First-principles data

PET-OMat-S (machine-learned potential) predicts that ZrTaF₆ (No. 225) (using the ZrVF₆ cell parameters) has a single-crystal elastic constant C11 of 255.2 GPa, a single-crystal elastic constant C12 of 23.80 GPa and a single-crystal elastic constant C44 of -9.13 GPa.

DFT (PBE) gives β-Co a single-crystal elastic constant C11 of 298.9 GPa, a single-crystal elastic constant C12 of 172.9 GPa, a single-crystal elastic constant C44 of 147.3 GPa, an isotropic Poisson ratio (VRH) of 0.290, a polycrystalline longitudinal sound velocity of 6.301 km/s and a transverse sound velocity v_t of the polycrystalline aggregate of 3.424 km/s. In experiments on Co (Fm-3m), the C11 is 225 GPa (298 K), the C12 is 160 GPa (298 K), the C44 is 92 GPa (298 K) and the Poisson's ratio is 0.337 (β (fcc), 298 K). In experiments on Co (P63/mmc), the transverse speed of sound is 3000 m/s. In experiments on Co (hcp, P63/mmc), the longitudinal speed of sound is 5730 m/s (293 K).